| compound | space group | case | expt. | theory | volume [Å³/atom] |
|---|---|---|---|---|---|
| Pt6AgIn intermetallic | P4/mmm | under biaxial strain of +2% in the (110) plane | - | MACE-MPA-0 (machine-learned potential) | 17 |
| wurtzite HgS | - | ε_[11-20] = -3.6%, uniaxial | unstrained HgS (F-43m): volume 25.05 Å³/atom (diffraction) | BLYP | 29 |